Computed values

[HSE06+D3] trigonal HfSe2 (space group P-3m1, No. 164): cell volume per atom = 23.7 Å³ per atom
[r2SCAN+rVV10] monoclinic In2S3TeZn (space group Pm, No. 6): cell volume per atom = 25.3 Å³ per atom
[DFT (r2SCAN)] LiPtIn (space group P-6m2): cell volume per atom = 16.0 Å³ per atom
[hybrid DFT (HSE06)] α-O8V2Zn3: cell volume per atom = 11.2 Å³ per atom
[r2SCAN+rVV10] orthorhombic CdNa2S2 (space group Ibam, No. 72): cell volume per atom = 22.9 Å³ per atom
[DFT (r2SCAN)] triclinic N2WY (space group P-1, No. 2): cell volume per atom = 11.9 Å³ per atom
[DFT (r2SCAN)] hexagonal Pt3Zr5 (space group P6_3/mcm, No. 193): cell volume per atom = 19.9 Å³ per atom
[hybrid DFT (HSE06)] CdP2Sn chalcopyrite: cell volume per atom = 25.5 Å³ per atom
[DFT (r2SCAN)] AgCr2Te4 (space group Fd-3m): cell volume per atom = 27.1 Å³ per atom [measured: volume 26.25 Å³/atom (diffraction)]
[r2SCAN+rVV10] orthorhombic HfSi2Zr3 (space group Fmm2, No. 42): cell volume per atom = 19.0 Å³ per atom
[r2SCAN+rVV10] 1T-NbS2: cell volume per atom = 19.4 Å³ per atom
[B3LYP] tetragonal Ag16Al9B7S32 (space group I-4, No. 82), no spin: cell volume per atom = 19.9 Å³ per atom
[hybrid DFT (HSE06)] rhombohedral Br4CdMg (space group R-3m, No. 166): cell volume per atom = 32.2 Å³ per atom
[DFT (r2SCAN)] ThCu2Ge2 (space group I4/mmm): cell volume per atom = 17.5 Å³ per atom
[rev-vdW-DF2] trigonal InSiTe3 (space group P-31m, No. 162): cell volume per atom = 31.2 Å³ per atom
[DFT (r2SCAN)] TbAsO4 (space group I41/amd): cell volume per atom = 13.2 Å³ per atom [measured: volume 13.24 Å³/atom (diffraction)]
[DFT (r2SCAN)] monoclinic Li5O5Sb (space group C2/m, No. 12): cell volume per atom = 9.7 Å³ per atom [measured: volume 9.64 Å³/atom (diffraction)]
[DFT (r2SCAN)] triclinic O32ReZr15 (space group P1, No. 1): cell volume per atom = 11.3 Å³ per atom
[hybrid DFT (HSE06)] orthorhombic CaO48Pb15Zr16 (space group Imm2, No. 44): cell volume per atom = 14.4 Å³ per atom
[DFT (PBEsol)] Ta2VC2 (space group R-3m): cell volume per atom = 11.7 Å³ per atom
[hybrid DFT (HSE06)] TlAgO2 (space group R-3m): cell volume per atom = 16.2 Å³ per atom
[r2SCAN+rVV10] rhombohedral As2MgSn2 (space group R-3m, No. 166): cell volume per atom = 23.7 Å³ per atom
[DFT (r2SCAN)] trigonal BaLa8O26Si6Sr (space group P3, No. 143): cell volume per atom = 14.3 Å³ per atom
[r2SCAN+rVV10] monoclinic S4Sn3 (space group C2/m, No. 12): cell volume per atom = 24.2 Å³ per atom